[DFT (PBE)] InBi [F-43m]: lattice constant a = 6.857 Å, density = 6.670 g/cm³, mean distance to the nearest neighbour = 2.969 Å, shortest distance between two atoms = 2.969 Å
[PBE+D3(BJ)] SnSSe [#164]: lattice constant a = 3.757 Å, lattice constant c = 11.78 Å [experiment: a = 3.716 Å (CdI2 type (C6))]
[DFT (LDA)] Sr2SnTiO6 [#123]: lattice constant a = 3.953 Å, lattice constant c = 7.875 Å, density = 5.907 g/cm³, mean distance to the nearest neighbour = 2.104 Å, mean distance from Sn to its 6 nearest neighbours = 1.997 Å
[DFT (PBE)] Ba2ZrPbO6 [#123], F-on-O substitution (F_O) (next to 2 Pb), substitution level 1/24: lattice constant a = 6.065 Å, lattice constant c = 4.332 Å, mean distance from the doped site to its 2 nearest neighbours = 2.225 Å, change in volume per atom = 1.681 %
[DFT (r2SCAN)] TaTi3Si4 [Pmmm], Sn substituting for Si (site 2 of 2), 25% Sn: lattice constant a = 3.664 Å, lattice constant b = 4.560 Å, lattice constant c = 7.713 Å, mean distance from the doped site to its 12 nearest neighbours = 2.915 Å, change in volume per atom = 8.920 %
[DFT (PBE)] ordered In0.6Al0.4P [#8]: lattice constant a = 7.068 Å, lattice constant b = 4.081 Å, lattice constant c = 16.86 Å
[DFT (r2SCAN)] ordered In0.5Al0.5N [#156], C-on-N substitution (C_N) (next to 3 Al and 1 In), substitution level 1/18: lattice constant a = 3.311 Å, lattice constant c = 5.480 Å, mean distance from the doped site to its 4 nearest neighbours = 2.047 Å, change in volume per atom = 0.596 %
[DFT (PBEsol)] ZnInGaTe4 [#5]: lattice constant a = 8.461 Å, lattice constant b = 12.14 Å, lattice constant c = 5.988 Å, density = 5.802 g/cm³, mean distance to the nearest neighbour = 2.667 Å, mean distance from In to its 4 nearest neighbours = 2.804 Å
[DFT (PBEsol)] LaMnSi [P4/nmm]: lattice constant a = 3.987 Å, lattice constant c = 7.450 Å [experiment: a = 4.181 Å]
[DFT (PBEsol)] ordered Si0.625Ge0.375 [#1]: lattice constant a = 3.911 Å, lattice constant b = 6.438 Å, lattice constant c = 7.304 Å
[DFT (PBEsol)] half-Heusler ZrCoBi: lattice constant a = 6.139 Å [experiment: a = 6.174 Å (polycrystal, X-ray diffraction)]
[DFT (LDA)] ordered Ga0.125Al0.875N [#8]: lattice constant a = 20.64 Å, lattice constant b = 3.102 Å, lattice constant c = 5.371 Å, β of the conventional cell = 105.1 °
[DFT (PBEsol)] NiAg [R-3m]: lattice constant a = 2.690 Å, lattice constant c = 12.96 Å, density = 10.22 g/cm³, mean distance to the nearest neighbour = 2.660 Å, shortest distance between two atoms = 2.660 Å
[DFT (r2SCAN)] YCl, sheet: lattice constant a = 3.752 Å, height between the outermost atoms = 6.316 Å
[DFT (PBE)] willemite-II Si3N4 [#220], C-on-N substitution (C_N), 6.25% C substitution: lattice constant a = 6.518 Å, mean distance from the doped site to its 3 nearest neighbours = 1.832 Å, change in volume per atom = 1.210 %
[DFT (PBEsol)] chalcopyrite CdSnAs2: lattice constant a = 6.111 Å, lattice constant c = 12.01 Å, density = 5.643 g/cm³, mean distance to the nearest neighbour = 2.628 Å, shortest distance between two atoms = 2.626 Å [experiment: a = 6.093, c = 11.936 Å (chalcopyrite, 300 K), density = 5.71 g/cm³ (chalcopyrite, 298 K)]
[r2SCAN+D3(BJ)] Zn3SiSe [P3m1]: lattice constant a = 4.028 Å, lattice constant c = 6.944 Å, density = 5.159 g/cm³, mean distance to the nearest neighbour = 2.434 Å, mean spacing of the layers = 6.944 Å
[DFT (r2SCAN)] Ge3Si3N8 [R3], O substituting for N (next to 3 Si), 1 in 16: lattice constant a = 9.432 Å, lattice constant c = 5.765 Å, mean distance from the doped site to its 3 nearest neighbours = 1.882 Å, change in volume per atom = 1.736 %
[DFT (r2SCAN)] Sn4SiGe5 [Imm2]: lattice constant a = 4.246 Å, lattice constant b = 4.251 Å, lattice constant c = 30.20 Å
[DFT (r2SCAN)] WGe [#198], P-on-Ge substitution (P_Ge), 12.5% P substitution: lattice constant a = 4.954 Å, mean distance from the doped site to its 13 nearest neighbours = 2.825 Å, change in volume per atom = -0.979 %
[rev-vdW-DF2] ordered W0.5Mo0.5O3 [#26]: lattice constant a = 3.740 Å, lattice constant b = 3.842 Å, lattice constant c = 14.18 Å, density = 6.128 g/cm³, mean distance to the nearest neighbour = 1.788 Å, mean spacing of the layers = 7.088 Å
[PBE+D3(BJ)] ordered W0.5Mo0.5STe [#156], Bi-on-Te substitution (Bi_Te) (next to 3 Mo), substitution level 1/8: lattice constant a = 3.326 Å, lattice constant c = 12.76 Å, mean distance from the doped site to its 3 nearest neighbours = 2.890 Å, change in volume per atom = 0.173 %
[PBE+D3(BJ)] In4Te2SeS [P3m1], under -1% of biaxial strain in the (0001) plane (on the ordered crystal's own axes): lattice constant a = 4.097 Å, lattice constant c = 16.99 Å
[DFT (LDA)] monoclinic Ga2O3: lattice constant a = 12.13 Å, lattice constant b = 3.016 Å, lattice constant c = 5.751 Å, density = 6.090 g/cm³, mean distance to the nearest neighbour = 1.847 Å, β of the conventional cell = 103.7 ° [experiment: a = 4.982, c = 13.433 Å (298 K, on the paper's own axes), density = 5.88 g/cm³ (beta)]
[PBE+D3(BJ)] Sb2STe2 [#1], Ge-on-Sb substitution (Ge_Sb) (site 4 of 6), substitution level 1/12: lattice constant a = 4.090 Å, lattice constant b = 10.09 Å, lattice constant c = 10.92 Å, mean distance from the doped site to its nearest neighbour = 2.459 Å, change in volume per atom = -1.757 %
[DFT (PBEsol)] 21R-SiC, N-on-C substitution (N_C) (site 4 of 7), 4.76% N substitution: lattice constant a = 3.077 Å, lattice constant c = 52.75 Å, mean distance from the doped site to its 4 nearest neighbours = 1.907 Å, change in volume per atom = -0.532 %
[DFT (PBEsol)] Co2Cu2Al [#44]: lattice constant a = 2.641 Å, lattice constant b = 3.321 Å, lattice constant c = 13.03 Å, density = 7.900 g/cm³, mean distance to the nearest neighbour = 2.466 Å, shortest distance between two atoms = 2.429 Å
[DFT (PBEsol)] CsBaI3 [#62] (remark: doubtful: a label or description may not fit the structure that was computed): lattice constant a = 9.080 Å, lattice constant b = 5.246 Å, lattice constant c = 20.22 Å, density = 4.488 g/cm³, mean distance to the nearest neighbour = 3.490 Å, mean distance from Cs to its 8 nearest neighbours = 3.921 Å [experiment: CsBaI3 (phase not stated): density = 4.8 g/cm³ (single crystal, Eu-doped)]
[DFT (PBEsol)] ordered Al0.5Ga0.5P0.5As0.5 [#42], Ni-on-Al substitution (Ni_Al) (site 1 of 3), 25% Ni substitution: lattice constant a = 7.855 Å, lattice constant b = 7.741 Å, lattice constant c = 21.94 Å, mean distance from the doped site to its 4 nearest neighbours = 2.244 Å, change in volume per atom = -3.039 %
[PBE+D3(BJ)] InTe [P63/mmc]: lattice constant a = 4.313 Å, lattice constant c = 17.72 Å
[DFT (PBEsol)] Ga2AlAs3 [#156], Hg-on-Al substitution (Hg_Al) (site 2 of 2), substitution level 1/6: lattice constant a = 4.038 Å, lattice constant c = 19.74 Å, mean distance from the doped site to its 4 nearest neighbours = 2.587 Å, change in volume per atom = 0.981 %
[PBE+D3(BJ)] TiS3 [#11], Cl-on-S substitution (Cl_S) (site 3 of 3), doped with 16.7% chlorine and biaxially strained by +0.75% in the (001) plane: lattice constant a = 4.934 Å, lattice constant b = 3.400 Å, lattice constant c = 8.623 Å, mean distance from the doped site to its nearest neighbour = 2.432 Å, change in volume per atom = -0.105 %